DFT (PBE) gives the (10-10) surface of AlCu [R-3m] (6.4 Å film) (remark: doubtful: it includes the strain energy of another functional's geometry) a γ_surf of 1.0 J m-2.
DFT (PBEsol) gives a (001) slab of SnSi₃ [Cmcm] (6.0 Å film, hydrogen-capped) a CBM depth below vacuum of 3.4 eV.
DFT (PBEsol) predicts that In₂Al₅GaO₁₂ [P1] (remark: doubtful: it includes the strain energy of another functional's geometry) has an E_form of -2.5 eV per atom.
TPSS predicts that Sn substituting for Al (next to 2 Ir and 6 Rh) in IrRh2Al3 [C2/m] (1 in 12) (remark: doubtful: it includes the strain energy of another functional's geometry) has a substitution energy of 2.2 eV.
DFT (PBEsol) gives a (010) slab of Cd₂SnO₄ (cadmium orthostannate) [Pbam] (14.9 Å film) a CBM depth below vacuum of 5.4 eV.
DFT (PBEsol) predicts that Br_S (site 2 of 3) in a sheet of W₂MoS₃Se₃ (1 in 9) has a length of lattice vector a of 3.221 Å, a b-axis length of 16.66 Å, a thickness d from the bottommost to the topmost atom of 3.616 Å, an average bond length at the dopant site (3 nearest neighbors) of 2.663 Å and a relative change in area per atom of 0.543 %.
PBE+D3 predicts that Zn_In in CuPt-ordered InAlP₂ [R3m] (1 in 7) has a theoretical largest Eg near the Fermi energy of 1.366 eV and a theoretical highest occupied to lowest unoccupied eigenvalue gap of 0.000 eV. Experiment gives In0.5Al0.5P (zincblende random alloy, F-43m) a smallest direct gap of 2.6 eV (film, low-temperature optical absorption).
GFN1-xTB (tight binding) gives Si3GeSn2 [P3m1] an elastic constant C44 of 23.04 GPa.
DFT (PBE) gives a (101̄0)-cut slab of ZnS (zinc(II) sulfide) (about 10 Å thick, with Se for the outermost S) an ionization energy of 5.5 eV.
revPBE gives ZrTiSi₂ [P2₁/m] (remark: doubtful: it includes the strain energy of another functional's geometry) an E_form of -0.8 eV per atom.
GFN1-xTB (tight binding) predicts that GeSi₅N₈ [I4̄] has a theoretical largest Eg near the Fermi energy of 3.732 eV and a theoretical highest occupied to lowest unoccupied eigenvalue gap of 3.732 eV.
mBJ gives NaScO₂ [I4₁/amd] a theoretical largest Eg near the Fermi energy of 4.961 eV and a theoretical highest occupied to lowest unoccupied eigenvalue gap of 4.961 eV.
MACE-MPA-0 (machine-learned potential) gives a (101̄0) slab of Cu₂InGaO₄ [P3̄m1] (8.2 Å film) a γ_surf of 0.6 J m-2.
MACE-MPA-0 (machine-learned potential) gives InGaScAlO₆ [Cm] a V/N of 12 Å³ per atom.
DFT (PBE) predicts that the (110) surface of NbCo2Al [P4/mmm] (5.9 Å film) has a γ_surf of 2.2 J m-2.
PET-OMat-S (machine-learned potential) gives V_W⁰ in WMoSe₂Te₂ [P3m1] (24-atom cell, from the pure elements) (remark: doubtful: it includes the strain energy of another functional's geometry) a defect formation energy of 2.6 eV.
PET-OMat-S (machine-learned potential) predicts that a sheet of Sn2ZrPtS8 has an alloy formation energy referenced to the corresponding SnPtS₄ and SnZrS₄ sheets of 29.69 meV atom⁻¹.
SevenNet-0+D3(BJ) (machine-learned potential) gives Cd substituting for Ga in Sc2GaN3 [P-3m1] (1 in 4) a substitution energy of 2.2 eV.
DFT (PBEsol) gives a neutral In-on-P antisite (site 1 of 3) in In4GaP3As2 [Cm] (30-atom cell) an avg. 1NN radial relaxation around the defect (+ outward, − inward) of 0.157 Å and a maximum host-atom displacement Δr_max of 0.177 Å.
RPBE gives a (010) slab of K₂PtS₂ [Immm] (6.9 Å film) a theoretical bandgap of 1.4 eV.
DFT-LDA gives Y_Hf in rock-salt hafnium monocarbide [Fm3̄m] (1 in 16) a density of states within about 0.4 eV of the Fermi energy of 0.154 states/eV per atom.
PBE+D3(BJ) gives skippenite (Bi₂Se₂Te) a V/N of 30 Å³ per atom. When it is measured, the volume is 29.43 Å³/atom (diffraction).
r2SCAN meta-GGA predicts that V_W⁰ in hexagonal tungstic oxide [P6/mmm] (24-atom cell, W-rich) has a defect formation energy of 17.3 eV.
DFT (PBEsol) predicts that CdInAlO₄ [R3m] has a length of lattice vector a of 3.313 Å, a cell length c of 26.96 Å, a mass density of 6.185 g/cm3, a nearest-neighbor distance averaged over all atoms of 1.995 Å and a smallest interatomic separation of 1.845 Å.